r²SCAN+rVV10 predicts that BeK4Sb2 (R-3m) has a lattice thermal conductivity in its worst direction at 300 K by the Boltzmann equation in r2SCAN of 1.11 W/(m K), a mean width of the phonons, as a share of their frequency, at 300 K by the Boltzmann equation in r2SCAN of 3.5 %, a ratio of the best direction's lattice thermal conductivity to the worst's at 300 K by the Boltzmann equation in r2SCAN of 1.02, a free path beyond which half of the heat is carried at 300 K by the Boltzmann equation in r2SCAN of 17.2 nm, a mean lattice thermal conductivity with one isotope of each element at 300 K by the Boltzmann equation in r2SCAN of 1.12 W/(m K) and a lattice thermal conductivity in its best direction at 300 K by the Boltzmann equation in r2SCAN of 1.13 W/(m K).
HSE06 hybrid DFT gives lithium metaplumbate (C2/c) a static dielectric constant of 32.6.
HSE06 hybrid DFT predicts that sodium metagallate (R-3m) has a net magnetic moment of 0.00 μB/atom.
r2SCAN meta-GGA gives bismuth scandium oxide (R3c) a volume of 13.8 Å³/atom. Experimentally, BiScO3 (C2) has a volume of 13.73 Å³/atom (diffraction).
r2SCAN meta-GGA predicts that zirconium orthogermanate (I4_1/a) has a formation energy of -2.80 eV/atom.
r2SCAN meta-GGA predicts that Ba2ScSbO6 (Fm-3m) has an electronic permittivity of 4.20, a lowest optical vibration at Γ of 120 cm⁻¹ and a highest vibration at Γ, with the longitudinal shift of 748 cm⁻¹.
HSE06 hybrid DFT gives Ba3ZnNb2O9 (P-3m1) a calculated least direct gap of 4.57 eV and a calculated band gap with spin-orbit coupling of 4.33 eV.
HSE06+D3 gives half-Heusler RhSbZr a net magnetic moment of 0.00 μB/atom.
DFT (PBEsol) predicts that dipotassium magnesium dicarbonate (R-3m) (temperature: 300) has a lattice thermal conductivity in its best direction at 300 K by the Boltzmann equation in PBEsol of 2.12 W/(m K), a lattice thermal conductivity in its worst direction at 300 K by the Boltzmann equation in PBEsol of 1.12 W/(m K), a ratio of the best direction's lattice thermal conductivity to the worst's at 300 K by the Boltzmann equation in PBEsol of 1.90, a mean lattice thermal conductivity with one isotope of each element at 300 K by the Boltzmann equation in PBEsol of 1.79 W/(m K), a mean width of the phonons, as a share of their frequency, at 300 K by the Boltzmann equation in PBEsol of 5.0 % and a free path beyond which half of the heat is carried at 300 K by the Boltzmann equation in PBEsol of 3.2 nm.